Calculated properties

CoIn$_{4}$ (space group No. 139)
functional: HSE12s
remark: without LO-TO splitting
maximum zone-center phonon frequency (no LO-TO splitting): 180 1/cm

SrInB2O6 (space group R-3)
functional: r²SCAN
remark: without LO-TO splitting
maximum zone-center phonon frequency (no LO-TO splitting): 1248 1/cm

Na$_{4}$OCl$_{2}$ (space group No. 139)
functional: N12
remark: without LO-TO splitting
maximum zone-center phonon frequency (no LO-TO splitting): 440 1/cm

BeRbP (space group No. 187), with the lattice vectors of RbBeAs
functional: HSE06
remark: without LO-TO splitting
maximum zone-center phonon frequency (no LO-TO splitting): 506 1/cm

Sr$_{3}$SSe$_{2}$ (space group No. 164), uniaxially strained by +0.5% along [1$\bar{1}$00]
functional: HISS
remark: without LO-TO splitting
maximum zone-center phonon frequency (no LO-TO splitting): 239 1/cm

Cr$_{2}$Ta (space group No. 227), uniaxially strained by -1% along [111]
functional: HSE06
remark: without LO-TO splitting
maximum zone-center phonon frequency (no LO-TO splitting): 420 1/cm

orthorhombic platinum monogermanide, biaxially strained by +0.75% in the (100) plane
functional: r²SCAN
remark: without LO-TO splitting
maximum zone-center phonon frequency (no LO-TO splitting): 249 1/cm

infinite-layer CuSrO$_{2}$, biaxially strained by +1.6% in the (001) plane
functional: HSE06
remark: without LO-TO splitting
maximum zone-center phonon frequency (no LO-TO splitting): 455 1/cm
measured: unstrained CuSrO2 (Cmcm): highest zone-centre phonon = 580 cm⁻¹ (single crystal, polarized far-infrared reflectivity fit)

Pt$_{2}$Mo$_{2}$Ti$_{3}$Hf (space group No. 107), biaxially strained by +2.4% in the (110) plane
functional: PET-OMat-S (machine-learned potential)
remark: without LO-TO splitting
maximum zone-center phonon frequency (no LO-TO splitting): 266 1/cm

V$_{3}$Ta$_{2}$C$_{2}$N$_{3}$ (space group No. 187)
functional: PBEsol
remark: without LO-TO splitting
maximum zone-center phonon frequency (no LO-TO splitting): 715 1/cm

Ni$_{3}$Co (space group No. 166), biaxially strained by +0.8% in the (0001) plane
functional: EAM (force field)
remark: without LO-TO splitting
maximum zone-center phonon frequency (no LO-TO splitting): 307 1/cm

VGeP (space group No. 129)
functional: PBEsol
remark: without LO-TO splitting
maximum zone-center phonon frequency (no LO-TO splitting): 410 1/cm

KSeO$_{2}$Cl (space group No. 11)
functional: r²SCAN
remark: without LO-TO splitting
maximum zone-center phonon frequency (no LO-TO splitting): 912 1/cm

orthorhombic tridymite (silicon(IV) oxide) (space group No. 20), biaxially strained by +1% in the (100) plane
functional: PBEsol
remark: without LO-TO splitting
maximum zone-center phonon frequency (no LO-TO splitting): 1228 1/cm
measured: unstrained SiO2 (P42/mnm): highest zone-centre phonon = 966.2 cm⁻¹ (Raman)

FeCsF$_{6}$ (space group No. 166), with the lattice vectors of CsOsF$_{6}$
functional: r²SCAN
remark: without LO-TO splitting
maximum zone-center phonon frequency (no LO-TO splitting): 677 1/cm

rutile tin(IV) oxide (space group No. 136), uniaxially strained by -2% along [001]
functional: MACE-MPA-0 (machine-learned potential)
remark: without LO-TO splitting
maximum zone-center phonon frequency (no LO-TO splitting): 710 1/cm
measured: unstrained SnO2 (rutile, P42/mnm): highest zone-centre phonon = 776 cm⁻¹ (single crystal, B2g, Raman)

CsPN$_{2}$ (space group No. 227)
functional: r²SCAN
remark: without LO-TO splitting
maximum zone-center phonon frequency (no LO-TO splitting): 1170 1/cm

tungstia (space group No. 57), uniaxially strained by -0.75% along [100]
functional: PBEsol
remark: without LO-TO splitting
maximum zone-center phonon frequency (no LO-TO splitting): 1038 1/cm

Ca$_{2}$SrBaSb$_{2}$O (space group No. 107)
functional: PBEsol
remark: without LO-TO splitting
maximum zone-center phonon frequency (no LO-TO splitting): 294 1/cm

Mo$_{2}$Ta$_{2}$CN$_{3}$ (space group No. 6)
functional: PBEsol
remark: without LO-TO splitting
maximum zone-center phonon frequency (no LO-TO splitting): 694 1/cm

Hg$_{2}$CdMgSe$_{4}$ (space group No. 121)
functional: PET-OMAD-S+D3(BJ) (machine-learned potential)
remark: without LO-TO splitting
maximum zone-center phonon frequency (no LO-TO splitting): 288 1/cm

YCoP2 (space group I-4m2)
functional: HSE06
remark: without LO-TO splitting
maximum zone-center phonon frequency (no LO-TO splitting): 390 1/cm

3R-tungsten(IV) sulfide (space group No. 160), +6.75% [11$\bar{2}$0]/[0001] shear strain
functional: MACE-MPA-0+D3(BJ) (machine-learned potential)
remark: without LO-TO splitting
maximum zone-center phonon frequency (no LO-TO splitting): 428 1/cm
measured: unstrained WS2 (P63/mmc): highest zone-centre phonon = 438.3 cm⁻¹ (powder, 300 K, infrared reflectance)

CuSiSO$_{2}$ (space group No. 26)
functional: rVV10
remark: without LO-TO splitting
maximum zone-center phonon frequency (no LO-TO splitting): 898 1/cm

Li$_{2}$CsF$_{3}$ (space group No. 139)
functional: r²SCAN
remark: without LO-TO splitting
maximum zone-center phonon frequency (no LO-TO splitting): 436 1/cm

BiSrCsBr$_{6}$ (space group No. 149), biaxially strained by -0.8% in the (11$\bar{2}$0) plane
functional: PBEsol
remark: without LO-TO splitting
maximum zone-center phonon frequency (no LO-TO splitting): 160 1/cm

hcp elemental iron, biaxially strained by -0.75% in the (11$\bar{2}$0) plane
functional: PBEsol
remark: without LO-TO splitting
maximum zone-center phonon frequency (no LO-TO splitting): 355 1/cm

GaInSc$_{2}$N$_{4}$ (space group No. 160)
functional: r²SCAN
remark: without LO-TO splitting
maximum zone-center phonon frequency (no LO-TO splitting): 655 1/cm

ScLa$_{4}$ (space group No. 166), at 0.5 gigapascals
functional: PBEsol
remark: without LO-TO splitting
maximum zone-center phonon frequency (no LO-TO splitting): 152 1/cm

CdHgSTe (space group No. 160)
functional: PET-MAD-S 1.6 (machine-learned potential)
remark: without LO-TO splitting
maximum zone-center phonon frequency (no LO-TO splitting): 250 1/cm

Zn$_{5}$S$_{2}$SeTe$_{2}$ (space group No. 119)
functional: PBEsol
remark: without LO-TO splitting
maximum zone-center phonon frequency (no LO-TO splitting): 295 1/cm

Cd$_{2}$Au$_{2}$YMg (space group No. 164), biaxially strained by +1.5% in the (0001) plane
functional: LDA
remark: without LO-TO splitting
maximum zone-center phonon frequency (no LO-TO splitting): 277 1/cm